I1 O5 Pr1 (#15) | r2SCAN | V/N: 14.9 Å³ per atom
strontium tellurate (#14), spin-paired calculation | r2SCAN+rVV10 | V/N: 15.2 Å³ per atom [experimental value: SrTeO4 (Pbcn): volume = 15.40 Å³/atom (295 K, diffraction)]
Mn2TiO4 (P4322) | r2SCANh | V/N: 11.5 Å³ per atom [experimental value: volume = 11.64 Å³/atom (diffraction)]
Pd5InAs (P4/mmm) | r2SCAN | V/N: 16.2 Å³ per atom
Ir1 Ni3 Sc4 (#229) | r2SCAN | V/N: 15.9 Å³ per atom
Ba1 Mn2 Nd1 O5 (#123) | r2SCAN | V/N: 13.3 Å³ per atom
Be1 O2 Zn1 (#122) | r2SCAN | V/N: 9.0 Å³ per atom
Mg3ZnSe4 (P-43m) | r2SCAN+rVV10 | V/N: 25.1 Å³ per atom
O12 W2 Y5 (#12) | r2SCAN+rVV10 | V/N: 13.1 Å³ per atom
KSbTeO6 (P-6c2) | r2SCAN+rVV10 | V/N: 15.5 Å³ per atom
Li1 Sb1 Sr1 (#62) | r2SCAN | V/N: 27.6 Å³ per atom [experimental value: volume = 27.29 Å³/atom (diffraction)]
Ge1 Mg2 P4 Sn1 (#82) | r2SCAN | V/N: 23.5 Å³ per atom